DFT results

DFT-HSE06 predicts that AlGa3As3Sb (R3m, no. 160) has an energy of formation of -0.4 eV per atom.
DFT (LDA) gives TlLi2AsI6 (R-3, no. 148) (remark: doubtful: it includes the strain energy of another functional's geometry) an energy of formation of -1.0 eV per atom.
DFT-PBEsol gives NiCs2Po2 (Immm, no. 71) an energy of formation of -0.5 eV per atom.
DFT-HSE06 predicts that PtGeSb (P2_1/c, no. 14) (remark: doubtful: it includes the strain energy of another functional's geometry) has an energy of formation of -0.6 eV per atom.
AM05 gives Sn2Zn2GeO8 (C2/m, no. 12) (remark: doubtful: it includes the strain energy of another functional's geometry) an energy of formation of -1.4 eV per atom.
DFT-r2SCAN predicts that PbSnSeTe (C2, no. 5) has an energy of formation of -0.4 eV per atom.
MACE-MPA-0 (machine-learned potential) predicts that GaAl2B3N6 (P31m, no. 157) has an energy of formation of -0.8 eV per atom.
DFT (LDA) gives CuNi3Ti2 (P-3m1, no. 164) an energy of formation of -0.4 eV per atom.
DFT-PBEsol predicts that Pd4RhY5 (P4/mmm, no. 123) has an energy of formation of -0.9 eV per atom.
DFT-PBEsol predicts that FeCrV (P4/nmm, no. 129) has an energy of formation of -0.1 eV per atom.
optPBE-vdW predicts that Bi2Ba2O2Te3 (C2/m, no. 12) (remark: doubtful: it includes the strain energy of another functional's geometry) has an energy of formation of -1.5 eV per atom.
MACE-MPA-0 (machine-learned potential) predicts that PdVNb6 (I4/mmm, no. 139) has an energy of formation of 0.0 eV per atom.
DFT-r2SCAN predicts that Ru2CaO6 (P-31m, no. 162) (remark: doubtful: it includes the strain energy of another functional's geometry) has an energy of formation of -1.6 eV per atom.
DFT-r2SCAN gives Sn2Si4GeC (Pm, no. 6) an energy of formation of 0.3 eV per atom.
PET-MAD-S 1.6 (machine-learned potential) predicts that CaMg2Zn9 (C2/m) has an energy of formation of -0.2 eV per atom.
BEEF-vdW gives Rh3Co2Ru3 (Pmm2, no. 25) (remark: doubtful: it includes the strain energy of another functional's geometry) an energy of formation of 0.1 eV per atom.
r2SCAN+SOC predicts that RaPo (Fm-3m, no. 225) (remark: doubtful: it includes the strain energy of another functional's geometry) has an energy of formation of -1.6 eV per atom.
SevenNet-l3i5+D3(BJ) (machine-learned potential) predicts that ZrTiO4 (C2/m) has an energy of formation of -3.2 eV per atom. When ZrTiO4 (orthorhombic alpha-PbO2 type, disordered, Pbcn) is measured, the formation enthalpy is -2015 kJ/mol (powder, 298 K, oxide-melt solution calorimetry with tabulated oxide enthalpies).
DFT-r2SCAN predicts that In2Zn4AsPN8 (Pm, no. 6) (remark: doubtful: it includes the strain energy of another functional's geometry) has an energy of formation of -0.3 eV per atom.
DFT-r2SCAN gives Mo3VNb (Cmcm, no. 63) an energy of formation of -0.1 eV per atom.
r2SCAN+D3(BJ)-ATM+SOC predicts that RhMgRbCl6 (P312, no. 149) (remark: doubtful: it includes the strain energy of another functional's geometry) has an energy of formation of -1.7 eV per atom.
DFT-HSE06 gives Sn2CuPdLa (P4/nmm, no. 129) (remark: doubtful: it includes the strain energy of another functional's geometry) an energy of formation of -0.8 eV per atom.
rVV10 gives ReSeTe (P-1, no. 2) an energy of formation of -0.2 eV per atom.
optB86b-vdW gives Al2Cr (I4_1/amd, no. 141) (remark: doubtful: it includes the strain energy of another functional's geometry) an energy of formation of 0.0 eV per atom.
DFT-r2SCAN gives GaCo8 (I4/mmm, no. 139) an energy of formation of 0.0 eV per atom.
DFT-HSE06 gives CuTlF3 (I4/mcm, no. 140) (remark: doubtful: it includes the strain energy of another functional's geometry) an energy of formation of -1.6 eV per atom.
PET-OMat-S (machine-learned potential) predicts that B3P2As (P3m1) has an energy of formation of -0.3 eV per atom.
DFT-PBEsol predicts that Ga5NP4 (Imm2) has an energy of formation of -0.3 eV per atom.
r2SCAN+D3(BJ) predicts that Mo2SSeTe2 (C2/m, no. 12) has an energy of formation of -0.6 eV per atom.
DFT (LDA) gives MnCrV3 (Cmcm, no. 63) (remark: doubtful: it includes the strain energy of another functional's geometry) an energy of formation of -0.2 eV per atom.
SevenNet-l3i5 (machine-learned potential) predicts that LuYH2O2S2 (Pm, no. 6) has an energy of formation of -2.0 eV per atom.
PET-OMat-S (machine-learned potential) predicts that PtCu3Ni4Co2 (C2, no. 5) has an energy of formation of 0.0 eV per atom.